Computed values

formula, space group, case, functional, result, experimental value
rutile tin dioxide, P42/mnm, +3% biaxial strain in the (100) plane, PET-OMAD-S+D3(BJ) (machine-learned potential), minimum optical phonon frequency ω_min at the Γ point (imaginary modes negative) 141.6 1/cm, -
TaAgGe2, P4/nmm, -, DFT (r2SCAN), volume 16.7 Å³ per atom, -
Ba2CuO3, Immm, +1% uniaxial strain along [001], PET-MAD-S 1.6 (machine-learned potential), volume 17.0 Å³ per atom, -
ordered Hf0.5Ti0.5Sn, P4/mmm, on the lattice of HfTiAl2, hybrid DFT (HSE06), mean density of states in a window of roughly ±0.2 eV centred on EF 0.389 states/eV per atom; avg. Fermi velocity vF 5.541 10⁵ m/s, -
tin(II) bromide, C2/m, at 6 GPa, TASK, calculated Eg 2.02 eV, "SnBr2 (Pnma) at ambient pressure: band gap = 3.4 eV (powder, 300 K, diffuse reflectance)"
indium, I4/mmm, -, HISS, mean density of states in a window of roughly ±0.2 eV centred on EF 0.361 states/eV per atom; avg. Fermi velocity vF 18.15 10⁵ m/s, -
Ta2Pd3, Fmmm, -, DFT (LDA), mean density of states in a window of roughly ±0.4 eV centred on EF 0.694 states/eV per atom, -
ordered Mg0.5Zn0.5S0.75Te0.25, P3m1, -, DFT (r2SCAN), average electron effective mass 0.21 mₑ, -
ordered In0.25Ga0.75P0.5Sb0.5, Pm, -1.5% uniaxial strain along [100], DFT-PBEsol, volume 25.0 Å³ per atom, -
MnRh2Al3, P4/mmm, +1.5% biaxial strain in the (001) plane, SevenNet-0 (machine-learned potential), volume 13.7 Å³ per atom, -
TaNiGe, P63mc, -, WC, mean density of states in a window of roughly ±0.2 eV centred on EF 0.477 states/eV per atom, -
Mg3Cu2ZnSi2, P3m1, -, DFT (r2SCAN), volume 16.2 Å³ per atom, -